- Mg3S2Se in P-6m2: SCAN volume 18.6 Å³/atom
- SnC3 in Imm2: vdW-DF density of states within about 0.2 eV of the Fermi level 0.246 states/eV per atom
- ordered ScTa0.5Nb0.5O4 in I-4: PET-MAD-S 1.6 (machine-learned potential) volume 10.9 Å³/atom
- ordered Cd0.75Zn0.25Te in Cm: DFT (r2SCAN) shortest distance from Cd to its first shell of neighbours 2.804 Å, longest distance from Cd to its first shell of neighbours 2.856 Å
- Mg5ZnO6 in C2/m, +2.4% biaxial strain in the (001) plane, other dimensions held: DFT-PBEsol mean electron effective mass 0.31 m_e
- AgGaSeTe in R3m, on the lattice of InGaSeTe: r2SCAN+D4 density of states within about 0.2 eV of the Fermi level 0.732 states/eV per atom, mean Fermi velocity 4.167 10⁵ m/s
- PtNiSi2 in Pmn2_1, -0.5% uniaxial strain along [010]: SevenNet-0 (machine-learned potential) energy relative to the unstrained cell 0.111 meV/atom, uniaxial stress, positive in tension -0.507 GPa
- ordered GaP0.25As0.75 in Amm2, -3% biaxial strain in the (001) plane: DFT-PBEsol hole mass (harmonic mean over directions) 0.120 m_e, energy relative to the unstrained cell 16.06 meV/atom, mean in-plane stress, positive in tension -4.054 GPa
- WC-type NbN: DFT-PBE density 8.111 g/cm³, mean distance to the nearest neighbour 2.236 Å, lattice constant a 2.961 Å, lattice constant c 2.883 Å, mean distance from the Nb site to its 6 nearest neighbours 2.236 Å; vs experimental value: a = 2.95 Å (WC type, Nb-rich limit of homogeneity range); NbN (phase not stated): density 8470 kg/m³
- ordered Ga0.5Al1.5BN3 in P3m1, at 8 GPa: DFT-PBEsol volume 8.8 Å³/atom
- GaVO4 in Cmmm, at 15 GPa: DFT-PBEsol mean electron effective mass 0.76 m_e
- spinel CdGa2O4: DFT (r2SCAN) formation energy -1.88 eV/atom; vs experimental value: formation enthalpy -2.008 eV/atom (298 K)
- Pb2ZrNbO6 in P4/mmm: TPSS density of states within about 0.2 eV of the Fermi level 0.333 states/eV per atom
- ordered Sn0.25Si0.75 in R3m: DFT-PBEsol (remark: without LO-TO splitting) highest zone-center phonon frequency 465 cm-1
- NbO2 in P42/mnm, on the lattice of RuO2: DFT-PBE density of states within about 0.2 eV of the Fermi level 0.696 states/eV per atom
- In2AlP3 in P3m1: DFT-PBEsol lattice constant a 4.058 Å, lattice constant c 9.952 Å, density 4.090 g/cm³, mean distance to the nearest neighbour 2.449 Å
- ordered Si0.5Ge0.5 in P3m1: GFN1-xTB (tight binding) lowest optical phonon at the zone centre (negative if imaginary) 47.67 cm⁻¹
- ordered Cd0.875Hg0.125Te in Cm: Stillinger-Weber (force field) lowest optical phonon at the zone centre (negative if imaginary) 49.07 cm⁻¹
- Ni2MnTl in Fm-3m: WC formation energy 0.20 eV/atom
- Ni2HfMnO6 in R3, on the lattice of Ni2HfTiO6: DFT-PBE mean distance to the nearest neighbour 1.989 Å, mean distance from the Mn site to its 6 nearest neighbours 1.961 Å
- BaNiSTe in Pmm2: DFT-PBE (remark: doubtful: it includes the strain energy of another functional's geometry) formation energy -0.96 eV/atom
- AgBiS2 in R-3m, started as P-3m1: DFT-PBEsol volume 21.2 Å³/atom; vs experimental value: AgBiS2 (P-3m1): volume 22.79 Å³/atom (diffraction)
- Zr2PtAg in P4/mmm, on the lattice of Zr2PtCu: RPBE calculated band gap 0.00 eV
- Cu3In2AlO6 in C2/m: DFT-PBEsol lattice constant a 14.83 Å, lattice constant b 3.124 Å, lattice constant c 6.722 Å, density 6.117 g/cm³, mean distance to the nearest neighbour 1.893 Å, β of the conventional cell 108.7 °